Calculated properties

Calculations on Ni3Pd in Pm-3m (on the lattice of PdPt3) with WC yield a net magnetic moment of 0.7 μB per atom. As measured, unstrained Ni0.75Pd0.25 (alloy, Fm-3m) has a saturation moment per atom of 0.59 μB. With r2SCAN meta-GGA, we obtain for GeSb2Te4 in R-3m (-2.25% uniaxial strain along [1-100]) a density of states within about 0.2 eV of the Fermi level of 0.322 states/eV per atom. With DFT (PBE), we obtain for LaCo3Si in P4/nmm a formation energy of -0.3 eV per atom. With SevenNet-l3i5 (machine-learned potential), we obtain for Ca₂In₂O₅ in I4/mmm a shear modulus (Hill average) of 37.20 GPa, a Young's modulus (Hill average) of 96.44 GPa, an energy relative to the Ima2 structure of 436.5 meV/atom and a Poisson's ratio (Hill average) of 0.296. Calculations on a sheet of ScSbSeTe2 (+1% biaxial strain in its plane) with DFT (PBEsol) yield a lowest optical phonon at the zone centre (negative if imaginary) of 52.59 cm⁻¹. Calculations on AlN (-2% uniaxial strain along [0001]) with DFT (PBE) yield a calculated band gap of 4.0 eV. In experiments on unstrained AlN (2H, P63mc), the band gap is 6.2 eV (direct). Calculations on CaAl₂S₄ in Fd3̄m with DFT (PBEsol) (remark: without LO-TO splitting) yield a highest zone-center phonon frequency of 397 cm⁻¹. With PET-OMat-S (machine-learned potential), we obtain for CuRhAs in P6̄2m a formation energy of -0.2 eV per atom. With DFT (PBE), we obtain for LaCu₂Si₂ in I4/mmm a lattice constant a of 4.162 Å, a lattice constant c of 9.946 Å, a density of 6.210 g/cm³ and a mean distance to the nearest neighbour of 2.587 Å. As measured, it has a = 4.152, c = 9.932 Å (ThCr2Si2 type, powder, 300 K, X-ray diffraction). Calculations on Pb₆S₅Se in P3̄m1 (+3% biaxial strain in the (0001) plane) with DFT (PBE) yield a volume of 28 Å³ per atom. Calculations on CuAu-ordered GaAlN2 in P-4m2 with DFT (PBEsol) yield a lowest optical phonon at the zone centre (negative if imaginary) of 251.5 cm⁻¹. Calculations on NiFe in R3̄m with DFT (PBEsol) yield a net magnetic moment of 1.6 μB per atom. In the lab, NiFe (alloy, Fm-3m) shows a saturation moment per atom of 1.64 μB (magnetic induction). Calculations on rock salt NbC (+2.25% biaxial strain in the (001) plane, other dimensions held) with DFT (PBEsol) yield a calculated band gap of 0.0 eV. As measured, unstrained NbC (NaCl type, Fm-3m) has a band gap of 0 eV (a metal, no gap). Calculations on CaAl2HfO6 in R32 with MACE-MPA-0 (machine-learned potential) yield a formation energy of -3.2 eV per atom. With r2SCAN meta-GGA, we obtain for BeTe in F-43m a mean electron effective mass of 0.36 electron masses. With r2SCAN meta-GGA, we obtain for HfTa3Al2C2 in P3m1 a density of states within about 0.2 eV of the Fermi level of 0.305 states/eV per atom. With DFT-LDA, we obtain for CoNiSi₄ in P4/mmm (at 1.5 GPa) a calculated band gap of 0.0 eV. With PET-OMAD-S+D3(BJ) (machine-learned potential), we obtain for Al4TeSeS2 in P3m1 an elastic constant C44 of 11.59 GPa. Calculations on Ta2Nb3N5 in C2/m (at 16 GPa) with r2SCAN meta-GGA yield a volume of 10 Å³ per atom. With MACE-MPA-0 (machine-learned potential), we obtain for HgNb₂ in P6₃/mmc (remark: without LO-TO splitting) a highest zone-center phonon frequency of 174 cm⁻¹. Calculations on CdGa₂O₄ in I4̄ with AM05 (remark: doubtful) yield a hole mass (harmonic mean over directions) of 4.445 m_e. Calculations on Mg₂Zn₅O₇ in R3m with r2SCAN meta-GGA yield a volume of 12 Å³ per atom. Calculations on Ta5NbC3N3 in Imm2 with r2SCAN meta-GGA yield a density of states within about 0.4 eV of the Fermi level of 0.295 states/eV per atom. With DFT (PBEsol), we obtain for Pt₂Pd₂GeSi in Cm (+2.4% uniaxial strain along [010]) (remark: doubtful) an energy relative to the unstrained cell of 3.038 meV/atom.